We ran r2SCAN-L on intermetallic Sc4RhCu2In (#166) (sheared by +4.5% between the [0001] and [1-100] axes) and found that its average DOS within approximately ±0.2 eV of the Fermi level is 0.660 states/eV per atom.
When WZr2Mo2C5 (tungsten zirconium molybdenum carbide) (#160) is calculated with GAM (remark: doubtful: it includes the strain energy of another functional's geometry), the formation enthalpy is 0.33 eV per atom.
When Se2S (#4) (-3.6% biaxial strain in (001), no Poisson relaxation) is calculated with DD-PBE0, the calculated minimum vertical band gap is 2.356 eV.
We ran SOGGA on Ca2MgZnN (calcium magnesium zinc nitride) (#123) and found that its average DOS within approximately ±0.2 eV of the Fermi level is 0.572 states/eV per atom, its G_Hill is 39.03 GPa, its modulus of elasticity (Hill average) is 95.43 GPa, its C11 is 108.4 GPa, its C12 is 23.60 GPa and its C13 is 34.12 GPa.
When Sr2PdH4 (strontium palladium hydride) (#139) (at the lattice parameters of Ca2PdH4) is calculated with evGW0@r2SCAN, the calculated minimum vertical band gap is 1.681 eV.
We ran PET-OMAD-S (machine-learned potential) on intermetallic NiPdAuZn3 (#139) (+1.5% biaxial strain in (110), no Poisson relaxation) and found that its total energy per atom referenced to zero strain is 5.917 meV per atom and its ⟨σ_∥⟩ (tension positive) is 4.544 GPa.
When CuBi2S3F (P21/m) is calculated with DFT (PBEsol), the average distance from the Cu site to its 8 nearest neighbors is 2.759 Å.
When In2Ga2Al3As7 (indium gallium aluminum arsenide) (#160) is calculated with r2SCAN meta-GGA, the formation enthalpy is -0.49 eV per atom.
When TiPdNi4 (F-43m) (-2.4% uniaxial strain along [001]) is calculated with vdW-DF2, the V/N is 13.1 A^3/atom.
When intermetallic W6Cu7 (#166) is calculated with r2SCAN meta-GGA, the frequency of the lowest Γ-point optical mode (negative values denote imaginary frequencies) is 87.57 cm^-1.
We ran PET-OMat-S (machine-learned potential) on Au4Hf2Se5S (#6) and found that its G_Hill is 10.05 GPa, its modulus of elasticity (Hill average) is 25.33 GPa, its ν_H is 0.260, its aggregate compressional wave velocity V_P is 1.922 km s⁻¹, its transverse elastic wave velocity in the polycrystal is 1.094 km s⁻¹ and its Debye temperature from elastic constants is 122.3 K.
When intermetallic Mn2Au3 (#139) ((001) biaxial strain, ε = +2%) is calculated with MACE-MPA-0 (machine-learned potential), the V/N is 17.3 A^3/atom.
We ran r2SCAN meta-GGA on K5AgO2Se (#123) (under uniaxial strain of -1% in the [001] direction) (remark: doubtful) and found that its hole effective mass (harmonic mean over directions) is 2.194 m0.
We ran PET-OMat-S (machine-learned potential) on Sc4CoZnAlGa (#160) and found that its formation enthalpy is -0.45 eV per atom.
We ran r2SCAN+D3(BJ) on In3Al2P3Sb2 (#44) and found that its calculated minimum vertical band gap is 0.891 eV.
We ran r2SCAN meta-GGA on indium monosulfide (#216) (pressure: 1.5 GPa) and found that its V/N is 29.5 A^3/atom. In experiments on InS (Pnnm) at ambient pressure, the volume is 23.29 Å³/atom (diffraction).